- Sr6SiGeO2 [Imm2], at 2 GPa: DFT-HSE06 (remark: without LO-TO splitting) top optical phonon 367 cm-1
- Sr3GeO4 [Amm2]: vdW-DF2 (remark: without LO-TO splitting) top optical phonon 445 cm-1
- MgLi2SnTe4 [I-4], at 2 GPa: DFT-PBEsol (remark: without LO-TO splitting) top optical phonon 377 cm-1
- NaAgCdSiTe4 [I-4], on the lattice of NaAgZnSiTe4: PET-OMat-S (machine-learned potential) (remark: without LO-TO splitting) top optical phonon 352 cm-1
- PdAg5 [Cmmm]: DFT-PBEsol (remark: without LO-TO splitting) top optical phonon 187 cm-1
- CsCaAs [P4/nmm]: DFT-PBEsol (remark: without LO-TO splitting) top optical phonon 217 cm-1
- CuAu-ordered copper aluminum diselenide, +1.6% uniaxial strain along [110]: HSE06+D3 (remark: without LO-TO splitting) top optical phonon 382 cm-1
- BaFe2C2 [I4/mmm]: PET-OMat-S (machine-learned potential) (remark: without LO-TO splitting) top optical phonon 602 cm-1
- ZrOHI [R-3m]: HSE06+D3(BJ) (remark: without LO-TO splitting) top optical phonon 1326 cm-1
- PbMgO2 [Pnma], at 8 GPa: DFT-PBEsol (remark: without LO-TO splitting) top optical phonon 576 cm-1
- LiLa2AuO2Se2 [P-4m2], +0.8% biaxial strain in the (001) plane: DFT-r2SCAN (remark: without LO-TO splitting) top optical phonon 433 cm-1
- ScAgS2 [C2]: DFT-PBEsol (remark: without LO-TO splitting) top optical phonon 316 cm-1
- InGa3As4 [P3m1]: DFT-PBEsol (remark: without LO-TO splitting) top optical phonon 261 cm-1
- 3R beta-CuCNS [R3m], +2% uniaxial strain along [11-20]: DFT-r2SCAN (remark: without LO-TO splitting) top optical phonon 2200 cm-1; vs experimental value: unstrained CuCNS (3-layer polytype, R3m): highest zone-centre phonon = 2173 cm⁻¹ (powder, Raman)
- Al4O4I3Br [Cm], on the lattice of Sc4O4I3Br: r²SCAN+D3(BJ) (remark: without LO-TO splitting) top optical phonon 740 cm-1
- Sc3GaN4 [Pmmn]: DFT-PBEsol (remark: without LO-TO splitting) top optical phonon 656 cm-1
- rock-salt ScS [Fm-3m]: DFT-HSE06 (remark: without LO-TO splitting) top optical phonon 328 cm-1
- Ga3AlP2As2 [Cmm2]: PET-OMAD-S (machine-learned potential) (remark: without LO-TO splitting) top optical phonon 408 cm-1
- silver copper sulfide [Cmcm]: DFT-PBEsol (remark: without LO-TO splitting) top optical phonon 312 cm-1
- Rb2InBiI6 [R3], at 2 GPa: DFT-PBEsol (remark: without LO-TO splitting) top optical phonon 126 cm-1
- Mg2ThS4 [Cmmm]: DFT-r2SCAN (remark: without LO-TO splitting) top optical phonon 312 cm-1
- In2Te2BrI [Cm]: rVV10 (remark: without LO-TO splitting) top optical phonon 205 cm-1
- Fe6Ga2C [P4/mmm]: DFT-r2SCAN (remark: without LO-TO splitting) top optical phonon 650 cm-1
- Be3ZnSe4 [P-43m]: DFT-HSE06 (remark: without LO-TO splitting) top optical phonon 559 cm-1